Simulation summary

ZnSiCS(11-20) surface in R3m, #160, 4.9 Å thick layer
functional: PET-OMat-S (machine-learned potential)
surface energy per unit area: 0.99 J m-2

D022 NbAl3 in I4/mmm, (100) surface, 5.8 Å film
functional: DFT (PBE)
remark: doubtful: it includes the strain energy of another functional's geometry
surface energy per unit area: 2.03 J m-2

Sr2Ni2SiGe in Pmm2, #25, Fe-on-Ni substitution (next to 2 Ge and 1 Si), doped with 25% iron
functional: rev-vdW-DF2
average DOS within approximately ±0.4 eV of the Fermi level: 0.810 states/eV per atom
spin polarization near the Fermi level: 0.63 %
total magnetic moment per cell: 1.337 μ_B
highest spin moment of any atom: 1.769 μ_B

Pt2Si(101) surface in I4/mmm, #139, 9.8 Å thick layer
functional: DFT (PBEsol)
theoretical E_gap: 0.00 eV

delta′-NbN(10-10) surface in P6_3/mmc, #194, 5.1 Å thick layer
functional: DFT (PBEsol)
average nearest-neighbor distance ⟨dNN⟩: 2.117 Å
z_max − z_min of the slab's atomic positions: 3.785 Å
separation of the closest pair of atoms: 2.102 Å

K4SnI6 in Pbam, #55
functional: PET-OMat-S+D3(BJ) (machine-learned potential)
bulk modulus: 13 GPa

BiAsSeTe2 in R3m, #160, freestanding sheet, 1L
functional: PBE+D3(BJ)
ionization potential (IP): 5.13 eV

Zr2Rh2BiSb(11-20) surface in R3m, #160, 9.0 Å thick layer
functional: r²SCAN+rVV10
remark: doubtful: it includes the strain energy of another functional's geometry
surface energy per unit area: 1.78 J m-2

Cd7Ag in Fm-3m
functional: vdW-DF-C09
theoretical E_gap: 0.00 eV

half-Heusler ZrPdSn
functional: DFT (r2SCAN)
length of lattice vector a: 6.362 Å
mass per unit volume: 8.162 g/cc
average nearest-neighbor distance ⟨dNN⟩: 2.755 Å
average distance d_avg from Zr to the 4 nearest atoms: 2.755 Å
experimental value: a = 6.321 Å (AgAsMg type, powder), density = 8.32 g/cm³ (AgAsMg type, powder, X-ray density)

chalcopyrite AgInS2 in I-42d, (110) surface, 8.4 Å film
functional: HSE06@PBE
theoretical minimum direct band gap: 2.252 eV
experimental value: bulk AgInS2 (chalcopyrite, I-42d): band gap = 1.9 eV (298 K, low-temperature form)

HfSnGeSiO8 in P-1, #2
functional: DFT (r2SCAN)
formation enthalpy: -2.52 eV/atom

Al5P2As3(11-20) surface in R3m, #160, 6.0 Å thick layer
functional: AM05
ionization potential (IP): 5.25 eV

Co2PtCu(110) surface in Pmmm, #47, 6.3 Å thick layer
functional: DFT (PBEsol)
average DOS within approximately ±0.2 eV of the Fermi level: 1.163 states/eV per atom
spin polarization near the Fermi level: -71.42 %
highest spin moment of any atom: 1.817 μ_B

B20 RuSi(001) surface, 11.8 Å thick layer
functional: DFT (PBE)
surface energy per unit area: 2.11 J m-2

AlGa3N2P2 in Pm
functional: DFT (LDA)
remark: doubtful: it includes the strain energy of another functional's geometry
formation enthalpy: -0.50 eV/atom

Li2ZnSi3 in P3m1, #156
functional: PET-OMat-S (machine-learned potential)
remark: without LO-TO splitting
top zone-centre optical mode: 363 cm⁻¹

MoSTe in R3m, #160, freestanding sheet, 2 ML
functional: r²SCAN+D3(BJ)
energy of cleavage: 0.64 J m-2

wurtzite GaAs(10-10) surface, 6.9 Å thick layer
functional: PET-OMAD-S (machine-learned potential)
surface energy per unit area: 0.56 J m-2
experimental value: GaAs (F-43m): surface energy = 0.87 J/m² ((110) face, fracture energy, fracture experiments)

Cu3Sn in P6_3/mmc, #194
functional: MACE-MPA-0 (machine-learned potential)
mean atomic volume: 14.5 A^3/atom
experimental value: Cu3Sn (Cmcm): volume = 14.27 Å³/atom (293 K, diffraction)

WSTe in R3m, #160, freestanding sheet, 1L
functional: DFT (LDA)
remark: doubtful
ionization potential (IP): 4.54 eV

MgCu2-type HfMo2, neutral antisite Mo on the Hf sublattice, periodic cell with 24 atoms
functional: DFT (r2SCAN)
average DOS within approximately ±0.4 eV of the Fermi level: 0.587 states/eV per atom

Mg2ZnO3 in P-3m1, #164, neutral vacant O site (next to 3 Mg and 3 Zn), in-plane biaxial strain of +1.2%, (0001) orientation (pseudocubic {111}), 24-atom simulation cell, elemental phases as reference
functional: MACE-MPA-0 (machine-learned potential)
energy of formation: 5.66 eV

TiPBr in Pmmn
functional: LDA (VWN)
average DOS within approximately ±0.2 eV of the Fermi level: 0.233 states/eV per atom